Simulation summary

LaYW2N6 in #38 | DFT-LDA | V/N: 14 A^3/atom
WMoSn in #139, ε_biax = -1% in the (001) plane | r2SCAN meta-GGA (remark: without LO-TO splitting) | highest Γ-point phonon frequency: 256 cm⁻¹
YInO3 in #62, under +2.25% shear between [001] and [010] | r2SCAN meta-GGA | strain energy: 1.049 meV per atom | shear stress: 1.160 GPa
GeSi10C in #156 | AM05 | bulk modulus: 95 GPa
CdO in #160, -2% axial strain in the [0001] direction | HSE06 hybrid DFT | calculated E_gap: 1.1 eV; vs expt.: unstrained CdO (rock-salt, Fm-3m): band gap = 0.8 eV (298 K, indirect)
Cu2ZrP2 in #164, +1.5% axial strain in the [0001] direction | DFT-LDA | V/N: 15 A^3/atom
Mn2CoZn in #99, at a pressure of 5 GPa | HSE06 hybrid DFT (remark: doubtful: it relaxed to a cell whose proportions differ from the given one's by over 8%) | V/N: 14 A^3/atom
LaLuSbTe in R3m | r2SCAN meta-GGA | N(E) within ~0.2 eV of EF: 0.409 states/eV per atom | mean Fermi velocity ⟨vF⟩: 6.322 10⁵ m/s | intraband plasma frequency ωp (isotropic average): 4.081 eV | ab-plane unscreened plasma frequency: 4.003 eV | c-axis Drude plasma frequency: 4.233 eV | ρ × λ (directional average): 20.79 10⁻¹⁶ Ω m²
Ga2O3 in #160, ε_biax = -1% in the (0001) plane | MACE-MPA-0 (machine-learned potential) | strain energy: 2.938 meV per atom | average of the two in-plane principal stresses (tension taken as positive): -4.528 GPa
MgCeSn in #139, ε_biax = +2% in the (100) plane | r2SCAN meta-GGA | N(E) within ~0.2 eV of EF: 0.465 states/eV per atom | spin polarization P close to the Fermi level: 42.63 % | maximum local spin moment: 1.057 Bohr magnetons | strain energy: 6.789 meV per atom | average of the two in-plane principal stresses (tension taken as positive): 1.884 GPa; vs expt.: unstrained MgCeSn (Pnma): ordered moment = 1.45 μB (for Ce, 2 K, neutron powder diffraction)
ordered Ba0.5Ca0.5AuAg in #164, at a pressure of 8 GPa | sX-LDA | N(E) within ~0.2 eV of EF: 0.273 states/eV per atom
ScPt2Si2 in #139 | HSE06 hybrid DFT | calculated E_gap: 0.0 eV